First-principles data

δ′-Al₃Li | BEEF-vdW | volume 16.1 Å3/atom
CdSb (Pbca, orthorhombic) | r²SCAN+D3 | volume 28.8 Å3/atom; vs expt.: volume = 28.46 Å³/atom (diffraction)
CaSiN₂ (Pbca, orthorhombic) | vdW-DF3-opt2 | volume 12.1 Å3/atom; vs expt.: volume = 12.11 Å³/atom (150 K, diffraction)
L21 AlZrPd₂ | optB86b-vdW | volume 16.5 Å3/atom